DFT results

Calculations on potassium tantalate (KTaO3) (Pm-3m) with DFT-LDA yield a frequency of the lowest Γ-point optical mode (negative values denote imaginary frequencies) of 119.3 cm⁻¹, a ⟨ε∞⟩ of 5.449, a long-wavelength index of refraction (isotropic average) of 2.334 and a birefringence (ne − no) of 0.000. When KTaO3 (Pm-3m) is measured, the electronic permittivity is 4.3 (single crystal, infrared reflectivity) and the refractive index is 2.2256 (single crystal, at 633 nm, refractive index at 1539 nm).
Calculations on PdCoSi2Ge2 (R-3m) with PET-OMat-S (machine-learned potential) yield a frequency of the lowest Γ-point optical mode (negative values denote imaginary frequencies) of 76.80 cm⁻¹.
Calculations on ordered Cd0.5Zn0.5Te (P3m1) (ε_biax = -2.4% in the (0001) plane) with DFT (PBE) yield a frequency of the lowest Γ-point optical mode (negative values denote imaginary frequencies) of 32.87 cm⁻¹.
Calculations on rutile SnO2 (P42/mnm) (+0.75% shear strain between [100] and [001]) with DFT (PBE) yield a frequency of the lowest Γ-point optical mode (negative values denote imaginary frequencies) of 109.0 cm⁻¹.
With GFN1-xTB (tight binding), we obtain for SbB5N6 (R32) a frequency of the lowest Γ-point optical mode (negative values denote imaginary frequencies) of -636.1 cm⁻¹.
With DFT (PBEsol), we obtain for aluminum arsenide (AlAs) (P6_3mc) (at the lattice parameters of AlP) a frequency of the lowest Γ-point optical mode (negative values denote imaginary frequencies) of 44.95 cm⁻¹, a ⟨ε∞⟩ of 9.184, a long-wavelength index of refraction (isotropic average) of 3.031 and a birefringence (ne − no) of 0.072. In experiments on unstrained AlAs (F-43m), the refractive index is 2.98 (at 870 nm). In experiments on unstrained AlAs (sphalerite, F-43m), the electronic permittivity is 8.16 (extrapolated to high frequency).
Calculations on HfZrN (Cmmm) with DFT (PBE) yield a frequency of the lowest Γ-point optical mode (negative values denote imaginary frequencies) of 27.30 cm⁻¹.
With SevenNet-l3i5 (machine-learned potential), we obtain for YFe2 (P63/mmc) a frequency of the lowest Γ-point optical mode (negative values denote imaginary frequencies) of 77.65 cm⁻¹.
With PBE+D3(BJ), we obtain for K2CaH2I2 (P4/mmm) a frequency of the lowest Γ-point optical mode (negative values denote imaginary frequencies) of 32.18 cm⁻¹.
With SevenNet-l3i5 (machine-learned potential), we obtain for Pt4GeSi (Pmc21) a frequency of the lowest Γ-point optical mode (negative values denote imaginary frequencies) of 27.52 cm⁻¹.
Calculations on germanium monosulfide (GeS) (R3m) ((0001) in-plane biaxial strain of -4.5%, no out-of-plane cell relaxation) with DFT (PBEsol) yield a frequency of the lowest Γ-point optical mode (negative values denote imaginary frequencies) of 105.2 cm⁻¹.
Calculations on AlIn2Sb3 (P3m1) with r2SCAN meta-GGA yield a frequency of the lowest Γ-point optical mode (negative values denote imaginary frequencies) of 32.90 cm⁻¹.
With DFT (PBE), we obtain for PbCdS2 (R3m) (at the lattice parameters of CdHgS2) a frequency of the lowest Γ-point optical mode (negative values denote imaginary frequencies) of -31.21 cm⁻¹.
With PET-MAD-S 1.6 (machine-learned potential), we obtain for B8P3As2Sb3 (P3m1) a frequency of the lowest Γ-point optical mode (negative values denote imaginary frequencies) of 54.12 cm⁻¹.
With rev-vdW-DF2, we obtain for β-tin monosulfide (Cmcm) (uniaxial [001] strain of -1.6%) a frequency of the lowest Γ-point optical mode (negative values denote imaginary frequencies) of -54.64 cm⁻¹.
With DFT (PBEsol), we obtain for Na2TaBiO6 (Fm-3m) (at 12 GPa) a frequency of the lowest Γ-point optical mode (negative values denote imaginary frequencies) of -201.9 cm⁻¹.
Calculations on RuNbO4 (Cmmm) with MACE-MPA-0 (machine-learned potential) yield a frequency of the lowest Γ-point optical mode (negative values denote imaginary frequencies) of -98.91 cm⁻¹.
With DFT (PBE), we obtain for a freestanding sheet of ReNbS4 a frequency of the lowest Γ-point optical mode (negative values denote imaginary frequencies) of 141.6 cm⁻¹.
With WC, we obtain for ordered Ge0.25Si0.75 (P2_1/m) a frequency of the lowest Γ-point optical mode (negative values denote imaginary frequencies) of 58.97 cm⁻¹.
Calculations on In2Ga3As5 (I-4m2) (+2.25% uniaxial strain along [110], other dimensions held) with DFT (PBEsol) yield a frequency of the lowest Γ-point optical mode (negative values denote imaginary frequencies) of 45.62 cm⁻¹.
Calculations on BiSb3S3Te3 (R3m) with PET-OMat-S+D3(BJ) (machine-learned potential) yield a frequency of the lowest Γ-point optical mode (negative values denote imaginary frequencies) of 13.12 cm⁻¹.
Calculations on MoHf3N4 (Cmmm) with DFT (PBEsol) yield a frequency of the lowest Γ-point optical mode (negative values denote imaginary frequencies) of -32.91 cm⁻¹.
Calculations on ZnCdSSe (Pmm2) (ε_biax = +2.25% in the (100) plane) with DFT (PBEsol) (remark: doubtful: the result may have an error that comes from the set-up or the analysis) yield a frequency of the lowest Γ-point optical mode (negative values denote imaginary frequencies) of 56.85 cm⁻¹.
Calculations on In8Te2Se3S3 (Pm) with PET-MAD-S 1.6+D3(BJ) (machine-learned potential) yield a frequency of the lowest Γ-point optical mode (negative values denote imaginary frequencies) of 17.67 cm⁻¹.